Simulation summary

With WC, we obtain for CsKHfF6 (P3m1) a lowest zone-centre optic mode frequency (negative when imaginary) of -30.87 cm⁻¹.
Calculations on ZrHfO4 (P-4m2) (+1.2% uniaxial strain along [110]) with PET-OMat-S (machine-learned potential) yield a volume per atom of 11.5 Å^3/atom.
Calculations on Al2O3 (R3m) with rigid-ion Morse (force field) yield a volume per atom of 8.8 Å^3/atom. Experiment gives Al2O3 (R-3c) a volume of 8.50 Å³/atom (diffraction).
With optB86b-vdW, we obtain for SnGe3TeSe3 (Pm) (+2.4% (001) biaxial strain) a harmonic average of the effective mass of holes over crystal directions of 0.519 m_0.
With PBE, we obtain for La2FeAlO6 (P4/mmm) an E_form of -2.76 eV per atom.
Calculations on ordered Ta0.25Nb0.75Co2 (P3m1) (ferromagnetic (11-20) planes stacked antiferromagnetically) with vdW-DF yield an average DOS within approximately ±0.4 eV of the Fermi level of 1.486 states/eV per atom and a maximum atom-resolved spin moment of 0.008 μ_B.
Calculations on LiScSe2 (Imma) with rSCAN yield a harmonic average of the effective mass of holes over crystal directions of 0.398 m_0.
With PBE, we obtain for VMoSe5 (Pm) (at a pressure of 2.5 GPa) a magnetic moment of 0.16 μB/atom.
With PBEsol, we obtain for A15 Nb3Ir (+2.4% (001) biaxial strain) a volume per atom of 17.2 Å^3/atom. Experiment gives unstrained Nb3Ir (Pm-3n) a volume of 16.92 Å³/atom (diffraction).
With PBEsol, we obtain for Y2Sc4GaN7 (R3m) (remark: doubtful: it includes the strain energy of another functional's geometry) an E_form of -1.93 eV per atom.
Calculations on CoCuAl2 (P4/mmm) with PBE yield a volume per atom of 12.5 Å^3/atom.
Calculations on ScMn6Sn3Si3 (P-6m2) (+2.4% (0001) biaxial strain) with PBEsol yield a magnetic moment of 0.90 μB/atom.
With PBE, we obtain for CaLaMn2O6 (Fm-3m) (remark: doubtful) a spin polarization around the Fermi energy of 58.55 %.
Calculations on ordered In0.5Ga0.5N (P3m1) with PET-OMat-S (machine-learned potential) yield a lowest zone-centre optic mode frequency (negative when imaginary) of 111.3 cm⁻¹.
With PBEsol, we obtain for ordered Sn0.0625Si0.4375Ge0.5 (P-4m2) (under +4.5% shear between [001] and [100]) a mean nearest-neighbor separation of 2.404 angstrom, a min. Si–1NN distance of 2.384 angstrom and a largest Si–ligand distance in the first coordination shell of 2.444 angstrom.
Calculations on Sn2SeTe (Amm2) (+3% biaxial strain in the (001) plane) with PBE0 (remark: doubtful) yield a computed smallest valence-to-conduction band gap at the same k-point of 1.408 eV.